Task: estimate the HSE06+D3 result for VNBr2 (space group C2/m).
Answer: largest atomic moment 1.98 μB, magnetisation 0.00 T and lead of parallel spins over the best other order -76 meV per magnetic atom

Task: estimate the r2SCAN result for the europium aluminum sulfide EuAl₂S₄ (space group Cccm, No. 66).
Answer: shear modulus 27 GPa and Young's modulus 66 GPa

Task: estimate the r2SCAN result for Be11 C4 N2 (space group P-4m2, No. 115).
Answer: energy of formation -0.50 eV/atom

Q: What does r²SCAN+D4 give for H6 P2 S1 Se1 (space group P-1, No. 2)?
A: The theoretical least direct gap is 3.01 eV.

Q: What does r2SCAN give for intermetallic NiBe (space group Pm-3m, No. 221) (remark: the magnetic order is undecided)?
A: The net moment is 0.04 μB/atom.

Q: What does r²SCAN+U give for the actinium bismuth iron oxide Ac₃BiFe₄O₁₂ (space group Pm, No. 6)?
A: The energy of formation is -2.51 eV/atom.

In experiments on YCo3 (R-3m), the volume is 14.77 Å³/atom (diffraction).
Q: What does PBE give for intermetallic YCo₃ (space group R-3m, No. 166)?
A: The volume is 14.6 Å³/atom.

Q: What does HSE06 give for LaScOSe2 (space group Pnma)?
A: The theoretical band gap is 2.00 eV.